Computed values

compound & symmetry & case & method & remark & result & measured \\
\hline
AgCs2Fr3PSb & #160 & - & PET-MAD-S 1.6 (machine-learned potential) & - & lowest zone-centre optic mode frequency (negative when imaginary) 27.27 cm⁻¹ & - \\
Ag4Ni3Rh & #160 & - & PBEsol & - & DOS near E_F (about ±0.2 eV) 1.133 states/eV per atom; spin polarization ratio near the Fermi energy -48.20 %; largest single-site spin moment (m_max) 0.614 μ_B & - \\
Mn3Sn & #225 & -4.5% uniaxial strain along [001], other dimensions held & PBEsol & not the ground state; doubtful & DOS near E_F (about ±0.2 eV) 0.716 states/eV per atom; average band velocity magnitude at E_F 1.845 10⁵ m/s; spin polarization ratio near the Fermi energy 92.47 %; largest single-site spin moment (m_max) 2.920 μ_B; magnetocrystalline anisotropy energy E_MCA (positive favors an easy axis) -0.030 meV atom⁻¹; MCA energy density (+ easy axis, − easy plane) -0.365 MJ/m³ & unstrained Mn3Sn (hexagonal, AB-stacked breathing kagome, P63/mmc): ordered moment = 3 μB (for Mn, neutron diffraction) \\
FeNi6V6 & #166 & - & PBE & - & total magnetic moment per atom 0.1 μB per atom & - \\
Mg3MoN3 & #63 & +0.8% biaxial strain in the (001) plane & r2SCAN & - & DOS near E_F (about ±0.4 eV) 0.092 states/eV per atom; elastic strain energy 1.175 meV atom⁻¹; mean in-plane stress σ_∥ (positive = tensile) 2.315 GPa & - \\
HfS6TaZr & - & 2D sheet & PBEsol & - & DOS near E_F (about ±0.2 eV) 0.309 states/eV per atom & - \\
AuBa2IO2 & #166 & - & r2SCAN & - & conduction-band effective mass 0.62 m0 & - \\
Ir7Nb5 & #25 & +2.4% uniaxial strain along [010] & r2SCAN & - & calculated band-gap energy 0.0 eV & - \\
Al2BaO6Ti & #155 & - & WC & doubtful: it includes the strain energy of another functional's geometry & formation enthalpy -2.9 eV atom⁻¹ & - \\
Li3Na3NiO6Zn2 & #157 & - & vdW-DF2 & doubtful: it includes the strain energy of another functional's geometry & formation enthalpy -1.8 eV atom⁻¹ & - \\
C8H10N2O3 & #9 & at 4 GPa & r2SCAN+D3(BJ) & doubtful: two programs disagree under rVV10 & lattice parameter b 7.859 Å; lattice constant c 7.416 Å & C8H10N2O3 (Cc): a = 14.15, b = 9.285, c = 8.108 Å (single crystal, 223 K, single-crystal X-ray diffraction, on the paper's own axes) \\
LaTa2Fe3 & P4/mmm & spins ferromagnetic & BEEF-vdW & doubtful: it includes the strain energy of another functional's geometry & formation enthalpy 0.0 eV atom⁻¹ & - \\
AsGaNi5 & #123 & - & SevenNet-0 (machine-learned potential) & - & bulk elastic modulus 189 GPa & - \\
Ag2MnSb2Se6 & #12 & - & LDA+SOC & - & total magnetic moment per atom 0.3 μB per atom & - \\
ordered In0.5Ga0.5N & #164 & - & HSE06 & - & calculated band-gap energy 1.5 eV & In0.5Ga0.5N (alloy, wurtzite, P63mc): band gap = 1.75 eV (film, 295 K, optical absorption) \\
C6H5BrN2 & #2 & - & HSE06+D3 & - & volume per atom 13 Å3/atom & - \\